Compound & Space group & Case & Functional & Remark & net magnetization [μB/atom] & experiment \\
\hline
Fe2Pd & P-3m1 & on the lattice of Fe2Ni & hybrid DFT (HSE06) & - & 2.20 & - \\
Pb2MnWO6 & C2/m & spins up-up-down & hybrid DFT (HSE06) & - & 0.17 & - \\
MnFePtCo & Imm2 & -3.6% uniaxial strain along [100], other dimensions held & HSE12s & doubtful: it relaxed to a cell whose proportions differ from the given one's by over 8% & 0.00 & - \\
CoPt3Ni4 & Imm2 & -1% biaxial strain in the (100) plane & HISS & doubtful: the cells may be in different spin or electronic states, so their differences needn't come from the stated change & 0.84 & - \\
CrGeAl$_2$ & I4/mmm & 20 GPa & DFT (PBEsol) & - & 0.00 & - \\
V$_2$Ni$_{12}$Si$_7$ & P-3 & cell parameters taken from Hf$_2$Ni$_{12}$Si$_7$ & DFT (r2SCAN) & - & 0.28 & - \\
MnPd4 & P-1 & +1% uniaxial strain along [010], other dimensions held & DFT (PBEsol) & - & 0.00 & - \\
NaMnHf$_2$F$_{11}$ & C2/m & - & DFT (r2SCAN) & - & 0.33 & - \\
rhodium(IV) oxide & R-3m & cell parameters taken from CoO$_2$ & r²SCAN+D3(BJ) & - & 0.33 & - \\
CrNi$_3$As$_2$ & Ibam & cell parameters taken from CrPd$_3$As$_2$ & r²SCAN+rVV10 & - & 0.66 & - \\
MnPd8 & I4/mmm & - & DFT (r2SCAN) & doubtful: two programs disagree under PBEsol & 0.77 & - \\
Sc$_2$FeCo$_3$ & R-3m & -0.8% equibiaxial strain in (0001) & hybrid DFT (HSE06) & - & 0.86 & - \\
copper(I) ferrite & P6$_3$/mmc & ++−− spin pattern & WC & - & 0.00 & CuFeO2 (delafossite, rhombohedral, R-3m): saturation moment per atom = 1.25 μB (powder, in a saturating field, 8 K, pulsed-field magnetization) \\
Ruddlesden–Popper Sr$_3$V$_2$O$_7$ & - & +3.6% axial strain in the [100] direction & DFT (r2SCAN) & - & 0.17 & - \\
Pu$_2$Co & P-62m & +2.4% equibiaxial strain in (0001) & DFT (PBEsol) & - & 3.47 & - \\
Co5Al4Pb & P4/mmm & - & HISS & - & 0.75 & - \\
Cu$_2$MnHfS$_4$ & Fmm2 & - & AM05 & - & 0.00 & - \\
Zn$_3$InFeO$_6$ & R3m & - & DFT (r2SCAN) & - & 0.45 & - \\
Mn$_2$NiAl$_3$ & P4/mmm & - & vdW-DF-cx & - & 0.69 & - \\
SrMnIn3 & Pm-3m & - & r²SCAN+rVV10 & - & 0.00 & - \\
Nb$_2$RuIrO$_8$ & Imm2 & ε$_{biax}$ = +1.5% in the (001) plane, all other strains zero & TM & - & 0.08 & - \\
AgNaVF6 & F-43m & - & DFT (LDA) & - & 0.11 & - \\
Ba$_2$CuFeO$_3$S & P4/nmm & - & DFT (r2SCAN) & - & 0.61 & - \\
MnRh2Ga & I4/mmm & - & PBEsol+SOC & - & 1.03 & - \\